{"compound": "TaNb2WTe8", "space_group": "Imm2", "method": "DFT-LDA", "density of states within about 0.4 eV of the Fermi energy [states/eV per atom]": 0.655}
{"compound": "4Hc-tantalum diselenide", "system": "(0001)-plane biaxial strain: +1%", "method": "sX-LDA", "density of states within about 0.4 eV of the Fermi energy [states/eV per atom]": 0.606}
{"compound": "ordered TiPtSe₂.₅Te₁.₅", "space_group": "P3m1", "method": "OFR2", "density of states within about 0.4 eV of the Fermi energy [states/eV per atom]": 0.500}
{"compound": "niobium disulfide (NbS₂)", "space_group": "P6₃/mmc", "system": "uniaxial [112̄0] strain of -1%", "method": "GFN1-xTB (tight binding)", "remark": "doubtful: it relaxed to a cell whose proportions differ from the given one's by over 8%", "density of states within about 0.4 eV of the Fermi energy [states/eV per atom]": 0.912, "strain energy Es [meV per atom]": 0.325, "stress along the uniaxial loading direction (positive for tension) [GPa]": -0.974}
{"compound": "In₃Cu₄Ni₄Pd", "space_group": "P3m1", "system": "at 6 GPa", "method": "HSE06 hybrid DFT", "density of states within about 0.4 eV of the Fermi energy [states/eV per atom]": 0.330}
{"compound": "W₅NbTa₂", "space_group": "Cmmm", "method": "SOGGA", "density of states within about 0.4 eV of the Fermi energy [states/eV per atom]": 0.521, "energy relative to the I4/mmm ordering [meV per atom]": 6.364}
{"compound": "VUC₂", "space_group": "Pnma", "system": "uniaxial [001] strain of +0.75%", "method": "rMS-RPBEl", "density of states within about 0.4 eV of the Fermi energy [states/eV per atom]": 0.965}
{"compound": "Pt₃CoLa₂Ge₄", "space_group": "P4̄m2", "system": "without spin polarization", "method": "optB86b-vdW", "density of states within about 0.4 eV of the Fermi energy [states/eV per atom]": 0.640}
{"compound": "Ni₆HfGe₆", "space_group": "P6/mmm", "method": "PBEsol+SOC", "density of states within about 0.4 eV of the Fermi energy [states/eV per atom]": 0.584}
{"compound": "Sn₄Ni₄Ru₃FeMn₄", "space_group": "P4̄3m", "method": "AM05", "density of states within about 0.4 eV of the Fermi energy [states/eV per atom]": 0.687, "spin polarization P close to the Fermi level [%]": -4.69, "largest on-site spin moment [μ_B]": 3.427}
{"compound": "HfV6P4", "space_group": "P-6m2", "method": "DFT (PBEsol)", "density of states within about 0.4 eV of the Fermi energy [states/eV per atom]": 0.849, "Hill-averaged shear modulus GH [GPa]": 71.44, "VRH-averaged elastic modulus E [GPa]": 192.5, "C11 [GPa]": 300.3, "C12 [GPa]": 200.4, "C13 [GPa]": 151.9}
{"compound": "AuPt₄Mn₅", "space_group": "P4/mmm", "system": "without spin polarization", "method": "BLYP", "density of states within about 0.4 eV of the Fermi energy [states/eV per atom]": 1.777}
{"compound": "Pb₅Si₈C", "space_group": "R3m", "method": "DFT (PBEsol)", "density of states within about 0.4 eV of the Fermi energy [states/eV per atom]": 0.430}
{"compound": "Np₃Se₄", "space_group": "I4̄3d", "system": "uniaxial [001] strain of +2.4%", "method": "DFT (PBEsol)", "density of states within about 0.4 eV of the Fermi energy [states/eV per atom]": 2.596, "spin polarization P close to the Fermi level [%]": 96.50, "largest on-site spin moment [μ_B]": 3.780, "strain energy Es [meV per atom]": 5.287, "stress along the uniaxial loading direction (positive for tension) [GPa]": 3.108}
{"compound": "Au₂U", "space_group": "Cmmm", "method": "HSE06 hybrid DFT", "density of states within about 0.4 eV of the Fermi energy [states/eV per atom]": 0.604, "largest on-site spin moment [μ_B]": 2.516, "lab value": "Au2U (P6/mmm): ordered moment 1 μB (for U, 2 K, magnetometry and neutron diffraction)"}
{"compound": "FeScSb", "space_group": "P6₃mc", "system": "without spin polarization", "method": "r²SCAN-L", "density of states within about 0.4 eV of the Fermi energy [states/eV per atom]": 1.002}
{"compound": "ordered Mg₀.₅Zn₀.₅ZrPt₂", "space_group": "R3m", "system": "25% unlike-species pairs, R3m ordering", "method": "HSE06 hybrid DFT", "density of states within about 0.4 eV of the Fermi energy [states/eV per atom]": 0.392}
{"compound": "Sn₃Y", "space_group": "P4/mmm", "method": "DFT-LDA", "density of states within about 0.4 eV of the Fermi energy [states/eV per atom]": 0.495}
{"compound": "ordered Ta₁.₅Nb₀.₅Mo", "space_group": "I4/mmm", "system": "(001)-plane biaxial strain: +0.5%", "method": "DFT-LDA", "density of states within about 0.4 eV of the Fermi energy [states/eV per atom]": 1.001}
{"compound": "Co5CuIn6", "space_group": "Cmmm", "method": "DFT (PBEsol)", "density of states within about 0.4 eV of the Fermi energy [states/eV per atom]": 0.728, "spin polarization P close to the Fermi level [%]": -14.57, "Hill-averaged shear modulus GH [GPa]": 51.57, "VRH-averaged elastic modulus E [GPa]": 137.7, "largest on-site spin moment [μ_B]": 0.655, "ν (Hill average)": 0.335}
{"compound": "Cr₁₀WRe", "space_group": "P1̄", "system": "(001)-plane biaxial strain: +2%", "method": "BEEF-vdW", "density of states within about 0.4 eV of the Fermi energy [states/eV per atom]": 0.941}
{"compound": "Ni₆NbTi₅", "space_group": "Immm", "method": "r²SCAN+rVV10", "density of states within about 0.4 eV of the Fermi energy [states/eV per atom]": 0.898}
{"compound": "molybdenum monocarbide (MoC)", "space_group": "P6₃/mmc", "method": "HSE06 hybrid DFT", "density of states within about 0.4 eV of the Fermi energy [states/eV per atom]": 0.277, "Hill-averaged shear modulus GH [GPa]": 225.5, "VRH-averaged elastic modulus E [GPa]": 565.1, "ν (Hill average)": 0.253, "longitudinal sound velocity vl (polycrystalline) [km s⁻¹]": 8.820, "transverse sound velocity vt of the polycrystalline aggregate [km s⁻¹]": 5.072, "lab value": "MoC (hexagonal): Poisson's ratio 0.204"}
{"compound": "ordered ScAs₀.₁₂₅P₀.₃₇₅Sb₀.₅", "space_group": "I4/mmm", "method": "PBEsol+SOC", "density of states within about 0.4 eV of the Fermi energy [states/eV per atom]": 0.171}
{"compound": "CoC₄N₂H₄I₂", "space_group": "Cmmm", "method": "rev-vdW-DF2", "density of states within about 0.4 eV of the Fermi energy [states/eV per atom]": 0.164, "spin polarization P close to the Fermi level [%]": 64.80, "largest on-site spin moment [μ_B]": 0.851}
{"compound": "ZnV₃N₂", "space_group": "P6₃/mmc", "method": "DFT (PBEsol)", "density of states within about 0.4 eV of the Fermi energy [states/eV per atom]": 0.613}
{"compound": "Ag5Pd5Sn2", "space_group": "Pmmm", "method": "MS-B86bl", "density of states within about 0.4 eV of the Fermi energy [states/eV per atom]": 0.370}
{"compound": "AlB2-type YB2", "space_group": "P6/mmm", "method": "PBEsol+SOC", "density of states within about 0.4 eV of the Fermi energy [states/eV per atom]": 0.355}
{"compound": "W3ReO12", "space_group": "Cm", "method": "DFT (PBEsol)", "density of states within about 0.4 eV of the Fermi energy [states/eV per atom]": 0.119}
{"compound": "ordered Hf₀.₅Zr₁.₅PbAs", "space_group": "P3m1", "method": "mBEEF", "density of states within about 0.4 eV of the Fermi energy [states/eV per atom]": 0.665}
{"compound": "Pt₅RhMg₆", "space_group": "Cmmm", "method": "r²SCAN+rVV10", "density of states within about 0.4 eV of the Fermi energy [states/eV per atom]": 0.233}
{"compound": "SnCu₂SeTe₂", "space_group": "Cmc2₁", "system": "lattice fixed to that of Cu₂GeSeTe₂", "method": "BEEF-vdW", "density of states within about 0.4 eV of the Fermi energy [states/eV per atom]": 0.242}